Calculated properties

Within r²SCAN+rVV10, Cs2Pr2PaS6 in C2/m is found to have an electron effective mass of 1.10 electron masses.

Within r²SCAN, HfPt8Cu2 in C2/m is found to have a states at Fermi level with spin-orbit coupling of 0.68 per eV per atom and a cohesive energy with spin-orbit coupling of 5.44 eV/atom.

Within HSE06, Ba2SrSbN in P4/mmm is found to have a computed band gap of 0.3 eV.

Within r²SCAN, YMnNiGe2 in I-4m2 is found to have a volume of 17 Å³ per atom.

CrCuAl2 in P4/mmm was studied in r²SCAN, where its nearest neighbours (Cr–Al) equals 2.61 Å and its nearest neighbours (Cu–Al) equals 2.61 Å.

FrRa2Ni2F9 in R3m was studied in r²SCAN+U shifted to the HSE06 gap, where its onset of direct absorption at 1 per μm equals 6.41 eV, its computed onset above band gap equals 0.12 eV, its onset of direct absorption at 10 per μm equals 6.71 eV, its direct absorption at 589 nm equals 0.00 per μm and its efficiency of an ideal solar cell 0.5 μm thick by direct absorption equals 0.0 %.

In the lab, CsNa3PbO4 (P-1) shows a volume of 18.12 Å³/atom (293 K, diffraction). Within r²SCAN, CsNa3PbO4 in P-1 is found to have a volume of 18 Å³ per atom.

Within r²SCAN+rVV10, LaAgSb2 in P4/nmm is found to have a field gradient Vzz (La) of 3.55 ×10²¹ V/m², a field gradient's asymmetry (La) of 0.00, a quadrupole coupling size (La) of 17.7 MHz, a highest NQR line (La) of 3.79 MHz, a field gradient Vzz (Ag) of -0.65 ×10²¹ V/m² and a field gradient's asymmetry (Ag) of 0.00.

CsLa2AgS4 in Cmcm was studied in r²SCAN+rVV10, where its shear modulus equals 24.3 GPa, its Young's modulus equals 62.5 GPa, its Poisson ratio equals 0.29, its density equals 4.78 g/cm³, its hydrostatic bulk modulus equals 49.1 GPa and its universal anisotropy index equals 0.36.

Within r²SCAN+rVV10, Na4ErY3Se8 in R-3m is found to have a distance to the next valence band of 0.00 eV.

Within r²SCAN, SrPt4B4 in I4/m is found to have a states at the Fermi level per eV per atom of its element (Sr 4d) of 0.18, a states at the Fermi level per eV per atom of its element (Pt 5d) of 0.17 and a states at the Fermi level per eV per atom of its element (B 2p) of 0.17.

Ca4PdIn in C2/c was studied in r²SCAN (remark: elastically unstable), where its elastic constant (C44) equals 6.3 GPa, its elastic constant (C55) equals 9.6 GPa, its elastic constant (C66) equals 0.6 GPa, its elastic constant (C15) equals 7.2 GPa, its elastic constant (C25) equals 6.7 GPa and its elastic constant (C35) equals -2.5 GPa.

NaTl2YF6 in C2/m was studied in r²SCAN shifted to the HSE06 gap, where its refractive index at long wavelengths equals 1.70, its electronic permittivity equals 2.89, its refractive index at 589 nm equals 1.73, its birefringence at long wavelengths equals 0.004, its birefringence at 589 nm equals 0.005 and its Abbe number equals 35.

Within r²SCAN+rVV10, TlCuI2Br6 in P-1 is found to have a band centre from the valence band top (filled shells, I 5p) of -2.61 eV, an electrons per atom (filled shells, Br 4p) of 5.3 and a band centre from the valence band top (filled shells, Br 4p) of -2.53 eV.

Within r²SCAN+rVV10, CeSe2Cl2 in C2/m is found to have a mean Bader basin volume (Ce) of 18.1 Å³, a mean Bader basin volume (Se) of 31.3 Å³ and a mean Bader basin volume (Cl) of 29.8 Å³.

LaRh2Zn3 in P6/mmm was studied in r²SCAN, where its interband ε2 (0.5 eV) equals 45, its interband ε2 (0.75 eV) equals 44, its interband ε2 (1 eV) equals 47, its interband ε2 (1.25 eV) equals 30, its interband ε2 (1.5 eV) equals 24 and its interband ε2 (2 eV) equals 15.